First-principles data

HSE06 predicts that scheelite-type CaSeO4 has a calculated energy band gap of 5.78 eV.
r2SCAN predicts that Pb3Ga3TaSi2O14 (space group P321) has a calculated energy band gap of 3.58 eV.
HSE06 gives Cs2SiS3 (space group C2/m) a calculated energy band gap of 4.05 eV.
HSE06 gives AlSI (space group P21/c) a calculated energy band gap of 3.77 eV.
r²SCAN+rVV10 predicts that KMgPO4·6H2O (space group Pmn21) has a calculated energy band gap of 5.35 eV.
HSE06 predicts that AgAsF6 (space group Fm-3m) has a calculated energy band gap of 4.07 eV.
HSE06 predicts that CsBa2Ga2F11 (space group I4/mmm) has a calculated energy band gap of 8.61 eV.
r²SCAN+U predicts that V4Mo2O13 (space group P1) has a calculated energy band gap of 0.41 eV.
HSE06 gives Li2MgHfO4 (space group I-4m2) a calculated energy band gap of 5.25 eV.
HSE06 predicts that RbSrBO3 (space group P213) has a calculated energy band gap of 4.72 eV.
HSE06 gives As (space group I-43m) a calculated energy band gap of 2.80 eV. Experimentally, As (grey amorphous) has a band gap of 1.2 eV (300 K).
r2SCAN predicts that Cu11Mn13O32 (space group C2/m) has a calculated energy band gap of 0.00 eV.
r2SCAN gives Fe5Ni2 (space group R-3m) a calculated energy band gap of 0.00 eV.
r2SCAN predicts that fluorite-type SrCl2 (space group Fm-3m) has a calculated energy band gap of 5.94 eV. As measured, it has a band gap of 7.5 eV.
HSE06 predicts that Ga3AlSb4 (space group P-43m) has a calculated energy band gap of 1.06 eV.
HSE06 gives YCuTe2 (space group P2/m) a calculated energy band gap of 0.78 eV. Measurements on YCuTe2 (low-temperature trigonal, P-3m1) find a band gap of 0.6 eV (ceramic).
HSE06 predicts that CsDyO2 (space group P63/mmc) (remark: 4f levels left out) has a calculated energy band gap of 4.20 eV.
an optimally tuned hybrid with spin-orbit coupling predicts that Y2Cl3 (space group C2/m) has a calculated energy band gap of 1.37 eV. In the lab, it shows an optical gap of 1.14 eV (at room temperature, from optical reflectance, on a pressed powder).
HSE06 gives AlTiTaO6 (space group P42nm) a calculated energy band gap of 3.67 eV.
HSE06 predicts that GdAuTe2 (space group P3m1) has a calculated energy band gap of 0.98 eV.
GW (G0W0 from r²SCAN) gives C14S4F8 (space group P21/c) a calculated energy band gap of 4.51 eV.
HSE06 gives cubic antiperovskite Li3OBr a calculated energy band gap of 5.88 eV.
HSE06 gives SrBi2W4O16 (space group C2/c) a calculated energy band gap of 4.42 eV.
HSE06 gives AlGeS (space group Cmcm) a calculated energy band gap of 0.84 eV.